DFT results

formula	symmetry	system	theory	remark	result	lab value
Ag₇CuCr₈Hf₈S₃₂	Fmm2	-	HSE	-	E_form -1.19 eV per atom	-
Al₄SiC₄	Pnma	-	HSE	-	E_form -0.17 eV per atom	-
BaLa2PdO5	P4/mbm	(101) surface	r²SCAN	-	VBM depth below vacuum 3.84 eV	-
alpha-diniobium carbide (211)	Pnma	-	the study of adsorption in HSE06+D4 (starting from r2SCAN's structures)	-	H adsorption energy (HSE06+D4) -1.593 eV	-
Sc₅TaN₆	C2/m	-	GGA-PBEsol	-	rigidity modulus 182 GPa; E 435 GPa	-
SmMoO₄Cl	C2/m	-	HSE	4f levels left out	theoretical band gap E_g 4.05 eV	-
K₂Zn₃Se₄	Ibam	-	G0W0 from r2SCAN (with r2SCAN's spin-orbit coupling added)	-	theoretical lowest direct energy gap at the G0W0 level including spin–orbit interaction 3.48 eV; theoretical direct QP gap minus fundamental QP gap (G_0W_0, SOC included) 0.02 eV	-
indium monosulfide	Pnnm	Hg incorporated on the In sublattice (HgIn)	the study of a defect (r2SCAN, against HSE06's band edges)	-	formation energy of the defect with the Fermi level at mid-gap, under growth conditions that favour it 0.91 eV	-
Zr₁₅WO₃₂	I-42m	-	r²SCAN	-	density 6.37 g/cc; formation energy with respect to competing phases 53 meV atom⁻¹; cohesive energy (E_coh) 7.42 eV per atom	-
Fe₈PdGa₇Te₈O₄₈ (001)	C2	-	r²SCAN	-	specific surface energy 0.92 J/m²	-
C₂H₄O₂N₂	P2₁/c	-	r2SCAN+rVV10	-	mean atomic volume 8.7 A^3/atom	volume = 9.66 Å³/atom (293 K, diffraction)
Sc₃Pd₂In₃ (10-10)	P-62m	-	r²SCAN	-	specific surface energy 1.25 J/m²	-